First-principles data

r2SCAN meta-GGA predicts that tetragonal intermetallic Li8Ag (#139) has an atomic volume of 18.3 Å3/atom.
GAM gives γ′-Co4N an atomic volume of 10.5 Å3/atom.
HSE06 hybrid DFT gives orthorhombic intermetallic BaSr2Li4 (#71) (remark: doubtful: it relaxed to a cell whose proportions differ from the given one's by over 8%) an atomic volume of 39.7 Å3/atom.
r2SCAN meta-GGA predicts that rhombohedral intermetallic SrPdCuZn (#160) has an atomic volume of 21.4 Å3/atom.
BEEF-vdW predicts that orthorhombic intermetallic CaZn (#63) has an atomic volume of 27.4 Å3/atom.
In the lab, Cu (Fm-3m) shows a volume of 11.81 Å³/atom (diffraction). DFT-LDA gives hcp Cu an atomic volume of 10.9 Å3/atom.
SevenNet-l3i5 (machine-learned potential) gives orthorhombic intermetallic TiRu3Al5 (#44) an atomic volume of 17.1 Å3/atom.
r2SCAN meta-GGA gives monoclinic calcium rhodium zinc oxide (Ca2RhZnO6) (#12) an atomic volume of 11.6 Å3/atom.